Simulation summary

| Compound | Symmetry | System | Method | Result | experimental value |
|---|---|---|---|---|---|
| ordered Mg$_{0.5}$Zn$_{0.5}$Se | Pmc2$_{1}$, no. 26 | arsenic-for-selenium substitution (site 2 of 2), 1 of 16 replaced | DFT (r2SCAN) | lattice constant a 4.050 Å; unit-cell edge length b 7.187 Å; lattice constant c 6.752 Å; avg. dopant–NN distance (4 neighbors) 2.532 Å; change in cell volume per atom 0.195 % | - |
| NaVO$_{2}$F$_{2}$ | P2$_{1}$, no. 4 | potassium-for-sodium substitution, 1 of 4 replaced | DFT (r2SCAN) | lattice constant a 6.465 Å; unit-cell edge length b 3.545 Å; lattice constant c 7.301 Å; avg. dopant–NN distance (6 neighbors) 2.570 Å; change in cell volume per atom 4.846 % | - |
| K$_{4}$V$_{2}$O$_{7}$ | C2/m, no. 12 | - | hybrid DFT (HSE06) | lattice constant a 10.34 Å; unit-cell edge length b 6.261 Å; lattice constant c 7.275 Å; angle between the a and c axes of the conventional cell 101.5 degrees | a = 10.222, b = 6.231, c = 7.282 Å (powder X-ray diffraction, on the paper's own axes) |
| In$_{2}$Ga$_{2}$AlAs$_{5}$ | I$\bar{4}$m2, no. 119 | lead-for-indium substitution, 1 of 6 replaced | DFT (r2SCAN) | lattice constant a 4.139 Å; lattice constant c 29.61 Å; avg. dopant–NN distance (4 neighbors) 2.763 Å; change in cell volume per atom 1.641 % | - |